Formula	Symmetry	Case	Functional	V/N [Å³ per atom]	expt.
BaNiPF	P4/nmm	-	r2SCAN+SOC	18.7	-
HfNi6Al	P-6m2	-	HSE06	11.9	-
CsGaSe2	C2/c	at 0.5 GPa	LDA	30.1	-
Cs2CoCl6	Fm-3m	-	r2SCAN	29.5	-
BaSr3In4N4	I4mm	-	SG4	21.0	-
YInSc2Te2	P4mm	+0.8% biaxial strain in the (001) plane	PET-OMat-S (machine-learned potential)	27.1	-
ZnTlAsSe	R3m	-	PET-OMat-S (machine-learned potential)	28.1	-
eta-AuSn4	Ccce	-	HSE06	25.4	AuSn4 (Aea2): volume = 24.84 Å³/atom (diffraction)